How well do first-principles methods describe UNi5Ge3 (Pnma)?

Volume. Calculations give 13.85 Å³/atom with DFT-r2SCAN. In the lab it is 14.04 Å³/atom (diffraction).